DFT results

At the HSE06 hybrid DFT level, ordered CsYS1.5Te0.5 [P3m1] ((0001) biaxial strain, ε = -3%) shows a calculated smallest direct gap of 2.009 eV. According to HSE06+D3, C3ClN [P21/m] has a calculated smallest direct gap of 5.207 eV. Experimentally, unstrained SiO2 (P42/mnm) has an optical gap of 8.75 eV (single crystal, 290 K, optical absorption threshold). At the r2SCAN meta-GGA level, orthorhombic tridymite (silica) [C2221] (+1% equibiaxial strain in (001), other strain components zero) shows a calculated smallest direct gap of 6.287 eV. According to HSE06 hybrid DFT, CaNa2SSnTe3 [Cm] ((100) biaxial strain, ε = +2%) has a calculated smallest direct gap of 1.877 eV. According to HSE06+D3(BJ), AgAuS2 [C2/m] (+1% uniaxial strain parallel to [100]) (remark: doubtful) has a calculated smallest direct gap of 1.721 eV. In experiments on unstrained ZnSe (zincblende, F-43m), the band gap is 2.7 eV (298 K). At the DD-RSH-CAM level, zinc-blende ZnSe [F-43m] (+0.75% uniaxial strain parallel to [110]) shows a calculated smallest direct gap of 2.945 eV. At the HSE06 hybrid DFT level, ordered Cd0.5Zn0.5S0.75Se0.25 [Cmm2] (+2.4% uniaxial strain parallel to [010]) shows a calculated smallest direct gap of 2.218 eV. According to HSE06 hybrid DFT, In3BP2As2 [Amm2] has a calculated smallest direct gap of 0.169 eV. According to HSE06 hybrid DFT, Na2SrSnBr6 [R3] (on the lattice of Na2CaSnBr6) has a calculated smallest direct gap of 4.228 eV. At the HISS level, Al2Se2Te [Immm] shows a calculated smallest direct gap of 1.169 eV. According to r2SCAN+rVV10, COSe [R3m] has a calculated smallest direct gap of 4.357 eV. According to HSE06 hybrid DFT, Pb3Se5Zn2 [R3m] has a calculated smallest direct gap of 1.322 eV. At the HSE06 hybrid DFT level, ordered Mg0.5Cd0.5S0.5Se0.5 [P3m1] (at 2 GPa) shows a calculated smallest direct gap of 2.299 eV. According to GLLB-SC, AlB3N4 [P-43m] (-0.5% uniaxial strain parallel to [110]) has a calculated smallest direct gap of 5.826 eV. According to PBEsol+D3(BJ), Ag2BGaSSe3 [P1] (+2% equibiaxial strain in (001), other strain components zero) has a calculated smallest direct gap of 1.094 eV. At the DFT-LDA level, CGaOY [R-3m] shows a calculated smallest direct gap of 1.665 eV. According to r2SCAN meta-GGA, Sr2LaNbO6 [R-3] has a calculated smallest direct gap of 4.016 eV. According to DFT (PBEsol), AsB4Sb3 [I-42m] has a calculated smallest direct gap of 0.748 eV. In experiments on La3O7Ta (orthorhombic weberite, Cmcm), the band gap is 4.6 eV. According to HSEsol, La3O7Ta [C2221] has a calculated smallest direct gap of 5.436 eV. At the r2SCAN0 level, ordered Mg0.25Zn0.75Se0.5Te0.5 [P3m1] shows a calculated smallest direct gap of 2.642 eV. According to r2SCAN+D3(BJ), GeHf2O8Ti [C222] (in the unit cell of Hf2SnGeO8) has a calculated smallest direct gap of 3.211 eV. At the r2SCAN meta-GGA level, InNbO3 [P4mm] (remark: doubtful: it relaxed to a cell whose proportions differ from the given one's by over 8%) shows a calculated smallest direct gap of 1.905 eV. Experiment gives Cd0.5Zn0.5S0.5Se0.5 (wurtzite, P63mc) a band gap of 2.45 eV (film, 300 K, optical transmission). According to r2SCAN+rVV10, ordered Cd0.5Zn0.5S0.5Se0.5 [R3m] (-3% uniaxial strain parallel to [0001]) has a calculated smallest direct gap of 1.175 eV. At the CAM-B3LYP level, Cd2Be2S3Se [Amm2] (at 2.5 GPa) shows a calculated smallest direct gap of 5.365 eV. According to DFT-LDA, BeZnGe2Sb4 [I-4] (remark: doubtful: the gap is so narrow that the bands may be crossed or inverted) has a calculated smallest direct gap of 0.221 eV. According to DFT-LDA, BaLiSScSe2 [Cmcm] has a calculated smallest direct gap of 1.366 eV. At the PBEsol0 level, As2Ga4GeSe [I-42m] shows a calculated smallest direct gap of 1.970 eV. As measured, unstrained C (diamond, Fd-3m) has a smallest direct gap of 7.3 eV. At the DFT (PBEsol) level, cubic diamond (carbon) (sheared by +3.38% between the [001] and [110] axes) shows a calculated smallest direct gap of 5.000 eV. At the DD-r2SCANH level, Cs3KAuI2Cl [Pm] shows a calculated smallest direct gap of 5.432 eV. Experimentally, unstrained AlP (zincblende, F-43m) has a smallest direct gap of 3.63 eV (4 K, optical). According to TASK, wurtzite aluminum phosphide [P63mc] ((0001) biaxial strain, ε = -1%) has a calculated smallest direct gap of 3.953 eV. According to BEEF-vdW, Cd5MgS4Se2 [Pmm2] has a calculated smallest direct gap of 1.121 eV. At the HSE06 hybrid DFT level, KB2NbO6 [R-3] shows a calculated smallest direct gap of 4.327 eV.